Computed values

compound; symmetry; case; functional; remark; V/N [Å3/atom]; experiment
FeRh7; I4/mmm; -; HSEsol; doubtful; 13.2; -
LiAgHgTaTe₄; No. 16; -; PBEsol; -; 36.5; -
TiPtSn; P63/mmc; -; MS-B86bl; -; 17.4; TiPtSn (F-43m): volume = 19.48 Å³/atom (diffraction)
NaCl3; R-3m; +1% uniaxial strain along [1-100]; PBEsol; -; 29.3; -